First-principles data

r2SCAN predicts that MgMnSn intermetallic [P4/nmm, #129] (alternating spin-up and spin-down (100) planes) has a net magnetic moment μ of 0.0 μB/atom.

PET-MAD-S 1.6+D3(BJ) (machine-learned potential) gives In₅C₃N [P6₃mc, #186] an isotropic shear modulus μ (Hill approximation) of 56.36 GPa, an E_VRH of 144.5 GPa, an elastic stiffness constant C11 of 204.2 GPa, an elastic stiffness constant C12 of 93.20 GPa, an elastic stiffness constant C13 of 59.61 GPa and an elastic stiffness constant C33 of 171.0 GPa.

r2SCAN gives the tantalum silver aluminum germanide TaAg₂Al₂Ge [I4/mmm, #139] a ρ of 8.566 g/cc, a mean nearest-neighbor separation of 2.810 Å, an a-axis length of 3.973 Å, a cell length c of 25.70 Å and an average of the 8 shortest interatomic distances from the Ag site of 2.820 Å.

r2SCAN gives ordered Cd₀.₁₂₅Hg₀.₃₇₅Zn₀.₅Se [P3m1, #156] a mean atomic volume of 26 Å^3/atom.

PBEsol predicts that the yttrium scandium bismuth sulfide Y₂ScBiS₆ [C2/m, #12] (remark: doubtful) has a directionally averaged hole effective mass (harmonic mean) of 1.552 m₀.

LDA gives the potassium nickel sulfide KNi₂S₂ [I4/mmm, #139] a N(E) within ~0.2 eV of E_F of 1.162 states/eV per atom.

r2SCAN predicts that CsBiSSe [R3m, #160] (-1.6% (0001) biaxial strain) (remark: doubtful) has a directionally averaged hole effective mass (harmonic mean) of 0.695 m₀.

PBEsol gives Si₇C₃ [Cm, #8] a calculated VBM–CBM gap of 0.0 eV.

r²SCAN+rVV10 gives the zirconium tin platinum selenide ZrSnPt₂Se₈ [P1, #1] (+1% (001) biaxial strain) a mean atomic volume of 24 Å^3/atom.

HSE06 predicts that the barium silver aluminum selenide BaAg₂AlSe₄ [I222, #23] has a calculated VBM–CBM gap of 0.0 eV.

PBEsol0 gives the lithium magnesium germanide Li₂MgGe [F-43m, #216] a mean atomic volume of 16 Å^3/atom.

MACE-MPA-0 (machine-learned potential) gives the copper thallium selenide CuTlSe₂ [P-4m2, #115] (remark: without LO-TO splitting) an ω_max(Γ) of 164 1/cm.

r2SCAN gives TiAl₅TaRe₂ intermetallic [Cm, #8] a mean atomic volume of 15 Å^3/atom.

r²SCAN+D3(BJ) gives Al₃B₅N₈ [P-6m2, #187] (remark: doubtful) a heat of formation of -0.6 eV per atom.

r2SCAN gives FeAg₁₂In₃ intermetallic [P4/mmm, #123] a net magnetic moment μ of 0.2 μB/atom.

HSE06 predicts that the zinc manganese titanium oxide ZnMn₂TiO₆ [R3, #146] (-0.75% (0001) biaxial strain) has a mean atomic volume of 10 Å^3/atom.

PET-MAD-S 1.6 (machine-learned potential) gives Ta₂Pd₃Au₄ intermetallic [C2/m, #12] a mean atomic volume of 16 Å^3/atom.

Experiment gives unstrained RuSi (P213) a band gap of 0.31 eV (activated resistivity). WC gives B20 RuSi (-0.75% (111) biaxial strain) a calculated VBM–CBM gap of 0.2 eV.

PBEsol predicts that the platinum nickel germanide PtNi₆Ge [P-6m2, #187] (alternating spin-up and spin-down (0001) planes) has an a-axis length of 5.025 Å, a cell length c of 4.140 Å, a ρ of 11.37 g/cc and a mean nearest-neighbor separation of 2.488 Å.

HSE06 predicts that Ag₂HgSiS₂Te₂ [C2, #5] has a calculated direct gap E_g,dir of 1.201 eV.

PBEsol gives the copper chromium oxide Cu₂Cr₂O₇ [C2/m, #12] (remark: doubtful: the gap is so narrow that the bands may be crossed or inverted) a calculated direct gap E_g,dir of 0.318 eV.

GLLB-SC predicts that the sodium tantalum fluoride NaTaF₆ [P4₂/mcm, #132] (sheared by +4.5% between the [001] and [110] axes) has a directionally averaged hole effective mass (harmonic mean) of 6.810 m₀.

PBEsol+SOC predicts that MgTaOs₂ intermetallic [P4/mmm, #123] has a bulk modulus K of 210 GPa.

LDA predicts that the potassium lead tantalum oxide K₂PbTa₂O₇ [I4/mmm, #139] has a heat of formation of -2.7 eV per atom.